Calculated properties

MgCd<sub>2</sub>Cl<sub>6</sub> [C2/m, #12] was studied in r2SCAN+rVV10, where its mean atomic volume equals 23.9 Å^3/atom. cubic quadruple perovskite SrMn<sub>7</sub>O<sub>12</sub> was studied in r2SCAN+U, where its mean atomic volume equals 10.2 Å^3/atom. A randomly mixed alloy of ZnGe<sub>0.5</sub>Sn<sub>0.5</sub>As<sub>2</sub> [I-42d, #122] was studied in r2SCAN+rVV10, where its mean atomic volume equals 23.6 Å^3/atom. Within r2SCAN, a random alloy of Cd0.733Mg0.267CN2 [R-3m] is found to have a mean atomic volume of 12.6 Å^3/atom. A random alloy of Zr5Ge1.5Ir1.5 [P63/mcm] was studied in r2SCAN, where its mean atomic volume equals 19.8 Å^3/atom. SbOF3 [P21/c] was studied in r2SCAN+rVV10, where its mean atomic volume equals 13.3 Å^3/atom. Within r2SCAN+rVV10, β-lead(II) oxide [Pbcm, #57] is found to have a mean atomic volume of 19.2 Å^3/atom. When PbO (Pbcm) is measured, the volume is 19.08 Å³/atom (diffraction). La<sub>3</sub>FeO<sub>7</sub> [Cmcm, #63] was studied in r2SCAN, where its mean atomic volume equals 13.9 Å^3/atom. A random alloy of Cu2MgSiSe1.5S2.5 [Pmn21] was studied in r2SCAN, where its mean atomic volume equals 19.8 Å^3/atom. Within r2SCAN+rVV10, TlInP<sub>2</sub>S<sub>6</sub> [P-1, #2] is found to have a mean atomic volume of 23.6 Å^3/atom. Mg4Pd3Au [R-3m] was studied in r2SCAN, where its mean atomic volume equals 16.1 Å^3/atom. Within r2SCAN+rVV10, SnGeAsP [P3m1, #156] is found to have a mean atomic volume of 23.8 Å^3/atom. A random alloy of Pb0.733Y0.267Te [Fm-3m] was studied in r2SCAN+rVV10 (remark: The cell didn't keep the structure that is given, since its atoms moved up to 1.7 Å from their sites, so its values are those of a distorted form), where its mean atomic volume equals 33.6 Å^3/atom. Zr<sub>5</sub>Os<sub>4</sub>Ag [P4/mmm, #123] was studied in r2SCAN, where its mean atomic volume equals 18.1 Å^3/atom. orthorhombic perovskite yttrium scandate was studied in r2SCAN, where its mean atomic volume equals 12.2 Å^3/atom. A random alloy of YGe0.5Si0.5 [Cmcm] was studied in r2SCAN, where its mean atomic volume equals 22.2 Å^3/atom. A randomly mixed alloy of Sr<sub>0.875</sub>Ca<sub>0.125</sub>SnO<sub>3</sub> [Pnma, #62] was studied in r2SCAN, where its mean atomic volume equals 13.2 Å^3/atom. A randomly mixed alloy of Bi<sub>1.75</sub>Sb<sub>0.25</sub>Se<sub>3</sub> [Pnma, #62] was studied in r2SCAN+rVV10, where its mean atomic volume equals 28.4 Å^3/atom. A randomly mixed alloy of MnCoGe<sub>0.5</sub>Si<sub>0.5</sub> [Pnma, #62] was studied in r2SCAN, where its mean atomic volume equals 12.5 Å^3/atom. Within r2SCAN, a randomly mixed alloy of Gd<sub>0.25</sub>In<sub>1.75</sub>O<sub>3</sub> [Ia-3, #206] is found to have a mean atomic volume of 13.4 Å^3/atom. Within r2SCAN+rVV10, Pb<sub>2</sub>SeBr<sub>2</sub> [R-3m, #166] is found to have a mean atomic volume of 32.5 Å^3/atom. Within r2SCAN+rVV10, a randomly mixed alloy of Zn<sub>0.257</sub>Cd<sub>0.743</sub>Se [F-43m, #216] is found to have a mean atomic volume of 26.7 Å^3/atom. A random alloy of Ba0.369Sr0.631O [Fm-3m] was studied in r2SCAN, where its mean atomic volume equals 18.7 Å^3/atom. silica [C222<sub>1</sub>, #20] was studied in r2SCAN, where its mean atomic volume equals 14.9 Å^3/atom. Experimentally, it has a volume of 15.08 Å³/atom (diffraction).